First-principles data

BaSbSe₂F [P-1] by r2SCAN+rVV10 → calculated bandgap 1.42 eV
As₂Te₃ [P2₁/c] by HSE06 → calculated bandgap 1.10 eV [lab value: band gap 1.0 eV]
Cs₅Te₃ [I4/m] by DD-r2SCANH with spin-orbit coupling → calculated bandgap 1.87 eV
In₄Sb₃P [P-43m] by r2SCAN+rVV10 → calculated bandgap 0.10 eV
Ag₂ZnSiSe₄ [I-4] by G0W0 with spin-orbit coupling → calculated bandgap 2.05 eV
GaAsO₄ [P2₁/c] by DD-r2SCANH with spin-orbit coupling → calculated bandgap 4.17 eV
Li₂SnSiS₄ [I-42m] by HSE06 → calculated bandgap 2.56 eV
Li4Ta3NbO12 [R3] by HSE06 → calculated bandgap 5.21 eV [lab value: LiNb0.25Ta0.75O3 (alloy, R3c): band gap 4.18 eV (diffuse reflectance)]
Mg₁₄HgCdO₁₆ [P4/mmm] by HSE06 → calculated bandgap 2.89 eV
FeIrO₄ [Cmmm] by HSE06 → calculated bandgap 0.57 eV
Mg2CdS3 [Cc] by G0W0 with spin-orbit coupling → calculated bandgap 4.30 eV
Cu₂ZnGeTeS₃ [P1] by HSE06 → calculated bandgap 1.64 eV
Ga2TeS2 [I41md] by HSE06 → calculated bandgap 3.02 eV
Cu₂SnSe₂S [Cc] by HSE06 → calculated bandgap 0.43 eV
W2TeS3 [P3m1] by HSE06 → calculated bandgap 0.92 eV
CsZnPO₄ [Pnma] by HSE06 → calculated bandgap 6.09 eV
K₂NaInP₂ [Ibam] by HSE06 → calculated bandgap 1.81 eV
Sr(OH)₂ [Pnma] by HSE06+D3 → calculated bandgap 6.07 eV
TiNiSb [F-43m] by r²SCAN → calculated bandgap 0.00 eV
SrAl₂O₄ [P2₁] by HSE06 → calculated bandgap 5.95 eV [lab value: band gap 6.5 eV]
InAl(BO₃)₂ [R-3] by HSE06 → calculated bandgap 6.04 eV
Sr₂MgWO₆ [I4/m] by DD-RSH-CAM with spin-orbit coupling → calculated bandgap 5.83 eV [lab value: optical gap 3.6 eV (onset of absorption, approximate)]
Tl₅NdS₄ [C2/m] by HSEsol (remark: 4f levels left out) → calculated bandgap 0.96 eV
Sc₃Ni₂Ga₉ [Immm] by r²SCAN → calculated bandgap 0.00 eV